Computed values

1. Au2HfIr [P4/mmm]: rev-vdW-DF2 volume 17.0 Å³/atom
2. Hf2N2Se [P6_3/mmc]: r2SCAN volume 14.9 Å³/atom
3. Mg4HgS2Se3 [R3m]: r2SCAN volume 25.4 Å³/atom
4. As6BGa3In2 [Pmm2]: optB88-vdW volume 24.1 Å³/atom
5. Sb2Se2Te [R-3m], -1% uniaxial strain parallel to [11-20]: HSE06+D3(BJ) volume 26.7 Å³/atom; vs experiment: unstrained Sb2Se2Te (R3m): volume = 28.79 Å³/atom (diffraction)
6. Ag4S3Se5Si2Zn2 [P1]: r2SCAN volume 22.9 Å³/atom
7. Ba2Ge3Rh2Si3 [C2], -1.5% uniaxial strain parallel to [001]: PBEsol volume 19.6 Å³/atom
8. AgH6IrK2 [P-3m1]: MACE-MPA-0 (machine-learned potential) volume 15.6 Å³/atom
9. CaPb4S5 [Immm]: r2SCAN volume 26.0 Å³/atom
10. La4O4STe [Cmmm], under biaxial strain of +1.6% in the (100) plane: r2SCAN volume 21.7 Å³/atom
11. C3GeSi4 [I-42m], +0.5% uniaxial strain parallel to [110]: r2SCAN volume 12.6 Å³/atom
12. wakefieldite (yttrium orthovanadate), pressurized to 3 GPa: r2SCAN volume 13.1 Å³/atom; vs experiment: YVO4 (I41/amd) at ambient pressure: volume = 13.28 Å³/atom (diffraction)
13. BiMg3N [Pm-3m], pressurized to 20 GPa: PET-OMat-S+D3(BJ) (machine-learned potential) volume 14.1 Å³/atom
14. CsNa2Sb [R3m]: PBEsol volume 41.7 Å³/atom
15. Al5NbTi2 [Pmmm]: r2SCAN volume 15.9 Å³/atom
16. titanite-type CaGe2O5 [C2/c], -2% uniaxial strain along [010]: r2SCAN volume 11.3 Å³/atom; vs experiment: unstrained CaGe2O5 (P1): volume = 11.28 Å³/atom (diffraction)
17. CdS3Zn2 [Cc], pressurized to 8 GPa: LDA volume 18.9 Å³/atom
18. As4Ca2SiSn [I-4]: BEEF-vdW volume 28.0 Å³/atom
19. Au [Fm-3m], +1.5% biaxial strain in the (111) plane: r2SCAN (remark: doubtful: the k-mesh, or the interpolation on it, may be too coarse) volume 17.7 Å³/atom; vs experiment: unstrained Au (Fm-3m): volume = 16.88 Å³/atom (293 K, diffraction)
20. Tl2Se [P-3m1]: rSCAN volume 33.4 Å³/atom
21. SiC [Cmmm], +1.6% biaxial strain in the (001) plane: PET-OMat-S+D3(BJ) (machine-learned potential) volume 14.8 Å³/atom; vs experiment: unstrained SiC (R3m): volume = 10.36 Å³/atom (diffraction)
22. CTaTi3 [Pm-3m]: N12 volume 14.5 Å³/atom
23. Sn3As2SeS5 [P1], +1% biaxial strain in the (010) plane: PET-OMAD-S (machine-learned potential) volume 25.1 Å³/atom
24. AlAs2In3Sb2 [Cmm2], -1% uniaxial strain parallel to [010]: PBEsol volume 29.7 Å³/atom